DFT results

1. orthorhombic BaNb2O6 in Pmma, no. 51, (001) in-plane biaxial strain of +1.2%: r2SCAN (remark: doubtful) directionally averaged hole effective mass (harmonic mean) 2.801 m₀
2. chalcopyrite LiInTe2: HSE06@PBE computed electronic band gap 2.21 eV [experimental value: band gap 1.46 eV (chalcopyrite)]
3. Sc6TeO12 in R-3: PBEsol directionally averaged hole effective mass (harmonic mean) 1.441 m₀
4. 1T-NbTe2 in P-3m1: rev-vdW-DF2 mean atomic volume 26.5 A^3/atom [experimental value: NbTe2 (C2/m): volume 26.20 Å³/atom (diffraction)]